F6 Rb2 Te1 in Fm-3m, no. 225 was studied in PBE0@PBE, where its theoretical band gap equals 6.14 eV.
O8 Sn7 Zn1 in Cm, no. 8 was studied in HSE06@PBE, where its theoretical band gap equals 1.17 eV.
Within GW (G0W0@PBE), Al1 Ga1 N2 in P3m1, no. 156 is found to have a theoretical band gap of 3.89 eV.
Within hybrid DFT (HSE06), As2 Ga6 P1 Sb3 in P31m, no. 157 is found to have a theoretical band gap of 0.00 eV.
In experiments on ZnO (P63mc), the band gap is 3.4 eV (298 K). wurtzite ZnO in P63mc was studied in GW (G0W0@PBE), where its theoretical band gap equals 1.96 eV.
Within mBJ, Mg2 O6 Si1 Ti1 in Cm, no. 8 is found to have a theoretical band gap of 4.41 eV.
Experiment gives TaO2 (P42/mnm) a band gap of 0.3 eV (film, spectroscopic ellipsometry). Within DFT (PBE), tantalum(IV) oxide in P4_2/mnm, no. 136 (using the HfO2 cell parameters) is found to have a theoretical band gap of 0.00 eV.
Measurements on Mg1 O2 Zn1 (alloy, P63mc) find a band gap of 4.5 eV (film). Within DFT (PBEsol), Mg1 O2 Zn1 in Pmmn, no. 59 is found to have a theoretical band gap of 1.83 eV.
Within DFT (PBE), C1 N2 Nb2 Ti1 in I4mm, no. 107 (uniaxial [001] strain of -1.6%) is found to have a theoretical band gap of 0.00 eV.
Ir3 Pt1 in Imm2, no. 44 was studied in PW91, where its theoretical band gap equals 0.00 eV.
Ge2 S1 Se2 Sn2 Te1 in Pm, no. 6 (under an applied pressure of 1.5 GPa) was studied in DFT (LDA), where its theoretical band gap equals 0.22 eV.
As measured, SnS1.4Se0.6 (alloy, P-3m1) has a band gap of 1.65 eV (300 K, optical absorption). Within PBEsol0, S7 Se3 Sn5 in P3m1, no. 156 (P3m1 configuration, 30% heteroatomic pairs) is found to have a theoretical band gap of 2.08 eV.
Within AM05, C1 Ge1 Si1 Sn1 in Cm, no. 8 (under an applied pressure of 5 GPa) is found to have a theoretical band gap of 0.00 eV.
Within LDA (VWN), ScGe2SbTe5 in P3m1 (+1% uniaxial strain along [11-20]) (remark: doubtful: the k-points may have missed a band edge, or a crossing of bands) is found to have a theoretical band gap of 0.41 eV.
Within DFT (PBE), Al1 Pb1 Zr4 in P-6m2, no. 187 is found to have a theoretical band gap of 0.00 eV.
Within HSE06@PBE, α-zinc(II) sulfate (uniaxial [010] strain of -1.6%) (remark: doubtful: the cell may not be fully relaxed) is found to have a theoretical band gap of 6.16 eV.
A two-dimensional crystal of diarsenic tritelluride was studied in HSE06@PBE, where its theoretical band gap equals 1.37 eV.
In experiments on SnSe (Pnma), the band gap is 0.9 eV (indirect). Within GW (G0W0@PBE), stannous selenide in P6_3mc, no. 186 is found to have a theoretical band gap of 0.89 eV.
Cu5NiSn2 in Amm2 (-3% biaxial strain in the (010) plane, other dimensions held) was studied in DFT (r2SCAN), where its theoretical band gap equals 0.00 eV.
Li2PdIn in F-43m (+2% uniaxial strain along [111], other dimensions held) was studied in DFT (PBE), where its theoretical band gap equals 0.00 eV.
Al2 As1 Ga1 Sb2 in Imm2, no. 44 (ε_biax = +1.5% in the (001) plane, all other strains zero) was studied in HSE06@PBE, where its theoretical band gap equals 1.07 eV.
Ge1 Hf2 O8 Si1 in Cmm2, no. 35 was studied in HSE06@PBE, where its theoretical band gap equals 4.39 eV.
hexagonal-diamond germanium in P6_3/mmc, no. 194 was studied in hybrid DFT (HSE06), where its theoretical band gap equals 0.40 eV.
Within DFT (LDA), Al1 In3 N6 Sc2 in P2/m, no. 10 is found to have a theoretical band gap of 1.00 eV.
KNaMg2As2 in P4mm (+3% biaxial strain in the (100) plane) was studied in DFT (LDA), where its theoretical band gap equals 0.60 eV.
As measured, InS (β, orthorhombic, Pnnm) has a band gap of 2.07 eV (indirect). indium(II) sulfide in P-6m2, no. 187 was studied in GW (G0W0@PBE), where its theoretical band gap equals 1.39 eV.
Within HSEsol, a sheet of HfS2 is found to have a theoretical band gap of 2.04 eV.
C1 Co4 Mn4 N1 in P4/mmm, no. 123 was studied in DFT (PBE), where its theoretical band gap equals 0.00 eV.
As measured, BAs (F-43m) has a band gap of 1.82 eV (cubic (zinc blende), single crystal, 300 K, UV-visible absorption). Within HSE06@PBE, c-boron monoarsenide is found to have a theoretical band gap of 1.85 eV.
Within B3LYP, I1 Mg1 Sc1 Se2 in P2/m, no. 10 is found to have a theoretical band gap of 2.37 eV.
Within RPBE, Fe2 Pd1 Ru1 in Pmmm, no. 47 (using the Fe2CoPd cell parameters) is found to have a theoretical band gap of 0.00 eV.
Al2 Mn1 Ni3 in P4/mmm, no. 123 (under uniaxial strain of -2.25% in the [100] direction, other dimensions fixed) was studied in DFT (LDA), where its theoretical band gap equals 0.00 eV.